NbMo$_3$S$_8$ in Pmm2, No. 25 was studied in DFT (r2SCAN), where its DOS near E$_F$ (about ±0.4 eV) equals 0.227 states/eV per atom.
Within optB88-vdW, ordered Ga$_{0.5}$In$_{1.5}$O$_3$ in R3, No. 146 is found to have a cell volume per atom of 12.4 Å3/atom.
The (010) surface of Cd3Zn2S5 in Cm (4.0 Å film) was studied in DFT-PBEsol, where its electron affinity equals 3.70 eV.
A neutral Mo-on-Nb antisite in TaNb2MoAl12 in Pmmm (32-atom cell, from the pure elements) was studied in DFT (r2SCAN), where its formation energy E$_f$ equals 0.79 eV.
A neutral Hf-on-Ti antisite in HfTiSe2Te2 in P3m1 (24-atom cell) was studied in r2SCAN+D3(BJ), where its DOS near E$_F$ (about ±0.4 eV) equals 0.220 states/eV per atom.
rhombohedral Bi in R-3m was studied in r2SCAN+D3(BJ), where its cell volume per atom equals 35.6 Å3/atom. In the lab, Bi (R-3m) shows a volume of 34.99 Å³/atom (4 K, diffraction).
Within DFT-PBE, a (0001) slab of 4H-germanium in P6$_3$/mmc, No. 194 (6.7 Å film, hydrogen-capped) is found to have an electron affinity of 4.09 eV.
A neutral vacancy on the Cl sublattice in a sheet of cadmium chloride (36-atom cell) was studied in DFT-PBEsol, where its calculated largest eigenvalue gap in the neighborhood of the Fermi level equals 2.618 eV and its calculated energy gap between occupied and unoccupied states equals 0.401 eV.